At the r2SCAN level, NbVB6 (Cm) shows a volume of 8.4 Å^3/atom.
According to r2SCAN, TiCr2AlC2 (P6_3/mmc, hexagonal) (at 10 GPa) (remark: doubtful) has a volume of 10.6 Å^3/atom.
At the SevenNet-0+D3(BJ) (machine-learned potential) level, Hf4O4TeS3 (Amm2) shows a volume of 15.7 Å^3/atom.
At the PBEsol level, LuRhIn5 (P4/mmm, tetragonal) shows a volume of 21.9 Å^3/atom.
According to PBEsol, Al8P5As3 (Amm2) (Amm2 order with 54% unlike pairs) has a volume of 21.4 Å^3/atom.
At the PBEsol level, Zr6In2N (P4/mmm, tetragonal) (-1% uniaxial strain along [110]) shows a volume of 19.5 Å^3/atom.
At the PBEsol level, elpasolite Cs2ScAgBr6 shows a volume of 32.0 Å^3/atom.
According to PBEsol, LaZr2Sn (Cmcm, orthorhombic) has a volume of 26.6 Å^3/atom.
At the r2SCAN level, LaRuC2 (Cmcm, orthorhombic) shows a volume of 14.3 Å^3/atom.
At the PET-OMat-S (machine-learned potential) level, HfCoGe (Pnma) shows a volume of 15.2 Å^3/atom.
According to MACE-MPA-0 (machine-learned potential), TiVFeCo (F-43m, cubic) (-1.6% biaxial strain in the (001) plane) has a volume of 12.4 Å^3/atom.
According to PET-MAD-S 1.6+D3(BJ) (machine-learned potential), NaAlO2 (P63/mmc) has a volume of 11.0 Å^3/atom.
According to PET-MAD-S 1.6 (machine-learned potential), Ni3AgSb2Bi (Cm, monoclinic) (-1.5% uniaxial strain along [001]) has a volume of 18.2 Å^3/atom.
According to HSE06, Y5AgSe8 (I-4, tetragonal) has a volume of 23.4 Å^3/atom.
At the MACE-MPA-0 (machine-learned potential) level, ZrIr3Ge4 (Pm, monoclinic) shows a volume of 17.0 Å^3/atom.
According to PET-OMat-S (machine-learned potential), Ga2Al5As7 (R3m, rhombohedral) has a volume of 23.6 Å^3/atom.
According to PBEsol, Sr4Sb2Se (I4/mmm, tetragonal) has a volume of 37.9 Å^3/atom.
At the r2SCAN level, Ni3Ag2In (C2, monoclinic) (at 20 GPa) shows a volume of 12.8 Å^3/atom.
According to LDA, inverse Heusler Mn2CoGe (-0.75% biaxial strain in the (001) plane) has a volume of 10.8 Å^3/atom.
According to SevenNet-l3i5 (machine-learned potential), MnFeCo3Ni3 (C2/m, monoclinic) has a volume of 11.1 Å^3/atom.
According to PBE+U, Li6FeO4 (P1, triclinic) has a volume of 9.7 Å^3/atom.
At the r2SCAN+D3(BJ) level, C9H7P3 (P-1, triclinic) shows a volume of 13.1 Å^3/atom.
According to HSE06, Na2InBiI6 (R3, rhombohedral) (+0.5% biaxial strain in the (0001) plane) has a volume of 42.9 Å^3/atom.
At the HSE06 level, ZrTe (P6_3mc, hexagonal) shows a volume of 28.0 Å^3/atom. In the lab, ZrTe (P-6m2) shows a volume of 23.63 Å³/atom (diffraction).
According to PBEsol, NbCrN (P4/nmm, tetragonal) (+0.8% biaxial strain in the (100) plane) has a volume of 11.0 Å^3/atom. Measurements on unstrained NbCrN (P4/nmm) find a volume of 11.36 Å³/atom (diffraction).
According to r2SCAN, La3RuSn (Pm-3m, cubic) has a volume of 32.0 Å^3/atom.
According to HSE12, cubic SnTe (-2.4% uniaxial strain along [001]) has a volume of 31.4 Å^3/atom. Experimentally, unstrained SnTe (Fm-3m) has a volume of 31.11 Å³/atom (diffraction).
At the CHGNet 0.3.0 (machine-learned potential) level, A15 V3Si (Pm-3n, cubic) (+0.5% uniaxial strain along [110]) shows a volume of 13.0 Å^3/atom. In experiments on unstrained V3Si (Pm-3n), the volume is 13.24 Å³/atom (diffraction).
At the HSE12 level, Sc2PSe (Pmmn) (-0.75% biaxial strain in the (001) plane) shows a volume of 19.2 Å^3/atom.
According to PBEsol, TiWMn4 (F-43m, cubic) has a volume of 12.1 Å^3/atom.
At the EAM (force field) level, Ta2Mo5 (R-3m, rhombohedral) (+2% biaxial strain in the (10-10) plane) shows a volume of 16.6 Å^3/atom.
At the PET-OMat-S (machine-learned potential) level, Hf5Al2N3 (R-3m, rhombohedral) shows a volume of 15.0 Å^3/atom.